Re2P5 (P-1): calculated and measured properties

Volume: calculated: r²SCAN 15.68 Å³/atom | lab: 15.53 Å³/atom (diffraction)